According to PET-OMat-S (machine-learned potential), Fe$_5$Pt$_2$PdNi$_2$ (P4/mmm, tetragonal) has a shear modulus (VRH average) of 93.59 GPa, a Young's modulus (Voigt–Reuss–Hill average) of 239.2 GPa, an elastic modulus C$_{11}$ of 345.9 GPa, an elastic modulus C$_{12}$ of 48.97 GPa, an elastic modulus C$_{13}$ of 138.8 GPa and an elastic modulus C$_{33}$ of 268.1 GPa.
According to LDA, the (1 0 0) CaMnFeGe$_2$ surface (I-4m2, tetragonal) (thickness t = 7.7 Å) has a magnetization M of 0.73 Bohr magnetons per atom.
At the HSE06 level, the (100) surface of CsSrBi (P4/nmm) (11.4 Å film) shows a mean distance to the closest neighbouring atom of 3.489 Å, a film thickness t from the outermost nuclear positions of 8.572 Å and a minimum interatomic distance of 3.260 Å.
At the r2SCAN level, a neutral Co-on-Ni antisite in Mo2CoNi (P4/mmm) (32-atom cell, from the pure elements) shows an E$_f$ of 0.45 eV.
At the r2SCAN level, padmaite (PdBiSe) shows a unit-cell edge length a of 6.497 Å, a density ρ of 9.550 g cm⁻³, a mean distance to the closest neighbouring atom of 2.681 Å and a minimum interatomic distance of 2.646 Å. Experiment gives it a = 6.432 Å and a density of 9.86 g/cm³ (padmaite, calculated from X-ray cell).
According to HSE06+D3(BJ), a neutral As vacancy (site 4 of 4) in As$_2$OS$_2$ (P1, triclinic) (30-site supercell) has a calculated widest gap in the density of states around E$_F$ of 1.345 eV, a calculated HOMO-LUMO gap of 0.798 eV, a cell spin magnetic moment of 1 μ_B and a highest spin magnetic moment among all atomic sites of 0.143 μ_B.
According to HISS, a neutral Cu vacancy in Ni$_2$CuAl$_3$ (P2$_1$/m, monoclinic) (24-site supercell) has a mean density of states in a window of roughly ±0.4 eV centred on E$_F$ of 0.213 states/eV per atom.
According to r2SCAN, a (1 0 0) slab of Ge₂Mn₂Y (I4/mmm, No. 139) (d_slab = 7.8 Å) has a calculated band gap E$_g$ of 0.00 eV.
At the HSE03 level, ErSCl (Pmmn, orthorhombic) shows a highest spin magnetic moment among all atomic sites of 2.989 μ_B.
According to AM05, B-site Ga (site 1 of 3) in BaYB$_{12}$ (P4/mmm, tetragonal) (1 out of 24) has a mean density of states in a window of roughly ±0.4 eV centred on E$_F$ of 0.076 states/eV per atom.
At the r2SCAN level, Cs$_3$KH$_4$S$_2$Se$_2$ (P1, triclinic) shows an effective mass of electrons of 0.40 mₑ.
At the r2SCAN level, a neutral Pd-on-Mg antisite in MgScPd6 (P4/mmm) (32-atom cell, from the pure elements) shows an E$_f$ of 1.72 eV.
According to PBEsol, Fe-site Sb in perovskite SrFeO$_3$ (1 out of 7) has a mean density of states in a window of roughly ±0.4 eV centred on E$_F$ of 0.256 states/eV per atom, a spin polarisation of the electronic states near the Fermi level of -34.73 %, a cell spin magnetic moment of 20.36 μ_B and a highest spin magnetic moment among all atomic sites of 2.687 μ_B.
According to PBEsol, the (110) surface of PuIn (P4/mmm) (8.8 Å film) has a specific surface energy of 1.11 J m⁻².
At the r2SCAN+D3(BJ) level, O-site N (site 1 of 2) in ScGe$_2$TaO$_8$ (I-4m2, tetragonal) (1 out of 32) shows a calculated HOMO-LUMO gap of 1.387 eV.
At the r2SCAN level, NiGaSi$_2$O$_6$ (R3, rhombohedral) shows a calculated band gap E$_g$ of 0.00 eV.
According to r2SCAN, the neutral C interstitial in CaPt$_6$B$_2$ (P-31m, trigonal) (27-atom simulation cell, with respect to the elemental phases) has an E$_f$ of 2.35 eV.
At the TM level, Cu$_3$In (P6$_3$/mmc, hexagonal) shows a reflectance at 589 nm of 64.97 %, a 589 nm refractive index of 0.864, an optical extinction coefficient at a wavelength of 589 nm of 2.528, a 193 nm refractive index of 1.131 and an optical extinction coefficient at a wavelength of 193 nm of 1.827.
According to r2SCAN, Sn-site Al in ordered Si$_{0.5}$Sn$_{0.5}$ (Pmna, orthorhombic) (1 out of 16) has a unit-cell edge length a of 4.113 Å, a unit-cell edge length b of 8.532 Å, a lattice parameter c of 5.992 Å, an average bond length at the dopant site (4 nearest neighbors) of 2.603 Å and a volume change per atom of -1.366 %.
According to r2SCAN, YAgTe$_2$ (P-42$_1$m, tetragonal) has a bulk modulus B$_0$ of 45 GPa.
At the HSE06 level, a neutral Nb interstitial in ScAlNb2O8 (Cm) (36-atom cell) (remark: doubtful: the cell isn't fully relaxed) shows a calculated widest gap in the density of states around E$_F$ of 3.154 eV, a calculated HOMO-LUMO gap of 1.328 eV, a cell spin magnetic moment of 3 μ_B and a highest spin magnetic moment among all atomic sites of 0.681 μ_B.
According to PBEsol, the (1 1 0) Hf$_2$TaAu surface (P4/mmm, tetragonal) (thickness t = 4.7 Å) has a mean density of states in a window of roughly ±0.2 eV centred on E$_F$ of 1.399 states/eV per atom.
At the r2SCAN level, the (10-10) surface of ZrRh3Ge2 (P63/mmc) (7.3 Å film) shows a mean density of states in a window of roughly ±0.2 eV centred on E$_F$ of 0.619 states/eV per atom.
According to rigid-ion Morse (force field), the (1 0 0) ordered Mg$_{0.5}$Zn$_{0.5}$O surface (Pna2$_1$, orthorhombic) (thickness t = 5.7 Å) has a specific surface energy of 1.21 J m⁻².
At the PBEsol level, a neutral Cd self-interstitial in Mg$_3$Cd$_3$STe$_5$ (P3m1, trigonal) (48-atom simulation cell, with respect to the elemental phases) shows an E$_f$ of 1.48 eV.
At the PBEsol+SOC level, CaMnRhP2 (I-4m2) shows a mean density of states in a window of roughly ±0.2 eV centred on E$_F$ of 0.432 states/eV per atom.
At the r2SCAN level, In-site Pb in AgZn$_2$InTe$_4$ (I-42m, tetragonal) (1 out of 4) shows a unit-cell edge length a of 6.333 Å, a lattice parameter c of 12.65 Å, an average bond length at the dopant site (4 nearest neighbors) of 2.990 Å and a volume change per atom of 1.328 %.
At the PET-OMat-S (machine-learned potential) level, neutral W on the Ta site in TaW$_2$Mo (Immm, orthorhombic) (36-atom simulation cell, with respect to the elemental phases) shows an E$_f$ of 0.33 eV.
According to LDA, the (1 1 0) CaYRh$_2$ surface (P4/mmm, tetragonal) (thickness t = 9.5 Å) has a mean density of states in a window of roughly ±0.2 eV centred on E$_F$ of 0.665 states/eV per atom.
At the WC level, Br-site Te in a sheet of NbS$_2$Br$_2$ (1 out of 12) (remark: doubtful) shows a calculated widest gap in the density of states around E$_F$ of 1.050 eV.
According to PBEsol+D3(BJ), AuAlSeS (Cm, monoclinic) (remark: doubtful) has a hole conductivity effective mass (directional harmonic mean) of 0.630 mₑ.
At the vdW-DF2 level, V$_{18}$CuNi$_2$P$_3$ (P3, trigonal) shows a mean density of states in a window of roughly ±0.4 eV centred on E$_F$ of 1.149 states/eV per atom.